Simulation summary

According to DFT-HSE06, a substitutional mercury impurity at the cadmium site in cubic perovskite cesium cadmium fluoride in Pm-3m (on 1 of 8 sublattice sites) has a calculated largest energy gap near the Fermi level of 4.471 eV and a calculated electronic gap between occupied and empty levels of 4.471 eV.
According to HSE06@PBE, a substitutional silver impurity at the strontium site in strontium cadmium fluoride (SrCdF4) in R-3m (on 1 of 4 sublattice sites) (remark: doubtful) has a calculated largest energy gap near the Fermi level of 2.612 eV.
At the DFT-PBEsol level, a neutral oxygen vacancy (site 4 of 4) in cadmium zinc tungsten oxide (CdZnW2O8) in P2 (24-atom simulation cell) shows a calculated largest energy gap near the Fermi level of 1.673 eV and a calculated electronic gap between occupied and empty levels of 1.673 eV.
At the B3LYP level, HfGeO4 in C2/c shows a calculated largest energy gap near the Fermi level of 6.176 eV and a calculated electronic gap between occupied and empty levels of 6.176 eV.
Measurements on undoped Ta2O5 (phase not stated) find a band gap of 4.2 eV (300 K). At the B3LYP level, a neutral oxygen vacancy (site 2 of 3) in tantala in Pbam (28-atom simulation cell) shows a calculated largest energy gap near the Fermi level of 2.701 eV and a calculated electronic gap between occupied and empty levels of 2.179 eV.
At the DFT-PBEsol level, a neutral indium vacancy in copper indium aluminum selenide (Cu2InAlSe4) in I-4 (32-atom simulation cell) shows a calculated largest energy gap near the Fermi level of 0.412 eV and a calculated electronic gap between occupied and empty levels of 0.000 eV.
According to TPSS, ordered Hf0.5Zr0.5O2 in P21/m has a calculated largest energy gap near the Fermi level of 4.396 eV and a calculated electronic gap between occupied and empty levels of 4.396 eV.
According to DFT-HSE06, ordered MgS0.5Se0.5 in R3m has a calculated largest energy gap near the Fermi level of 3.755 eV and a calculated electronic gap between occupied and empty levels of 3.755 eV.
At the vdW-DF2 level, a neutral native bromine interstitial in CdHg3I3Br5 in Pmm2 (24-atom simulation cell) shows a calculated largest energy gap near the Fermi level of 0.306 eV and a calculated electronic gap between occupied and empty levels of 0.000 eV.
At the r²SCAN+D4 level, a neutral N vacancy (site 3 of 3) in In2Al3N5 in R-3m (40-atom cell) shows a calculated largest energy gap near the Fermi level of 1.293 eV and a calculated electronic gap between occupied and empty levels of 0.000 eV.
At the HSEsol level, Sn substituting for Bi in a sheet of Bi2Sb2S3Te3 (1 in 4) shows a calculated largest energy gap near the Fermi level of 0.329 eV and a calculated electronic gap between occupied and empty levels of 0.000 eV.
Measurements on WS2 (layered van der Waals crystal, P63/mmc) find a band gap of 1.4 eV (300 K, ionic liquid-gated ambipolar transistor transfer curves). According to PBE0, a substitutional iron impurity at the tungsten site in tungsten disulphide in P63/mmc (on 1 of 8 sublattice sites) has a calculated largest energy gap near the Fermi level of 0.975 eV, a calculated electronic gap between occupied and empty levels of 0.975 eV, a total magnetic moment per cell of 2 Bohr magnetons and a max. atomic spin moment m_s of 2.913 Bohr magnetons.
At the HSE06@PBE level, a neutral selenium vacancy in ordered GaSe0.5S0.5 in P-6m2 (32-atom simulation cell) shows a calculated largest energy gap near the Fermi level of 0.924 eV and a calculated electronic gap between occupied and empty levels of 0.924 eV.
Measurements on GeO2 (P42/mnm) find a band gap of 4.68 eV (rutile, 10 K, optical absorption). At the DFT-HSE06 level, rutile GeO2 in P42/mnm shows a calculated largest energy gap near the Fermi level of 3.538 eV and a calculated electronic gap between occupied and empty levels of 3.538 eV.
At the HSE06@PBE level, a neutral sulfur vacancy (site 3 of 4) in ordered W0.25Mo0.75S2 in Pmm2 (24-atom simulation cell) shows a calculated largest energy gap near the Fermi level of 0.836 eV and a calculated electronic gap between occupied and empty levels of 0.836 eV.
According to HSE06@PBE, ordered Cd0.5Zn0.5Te in P3m1 has a calculated largest energy gap near the Fermi level of 1.629 eV and a calculated electronic gap between occupied and empty levels of 1.629 eV.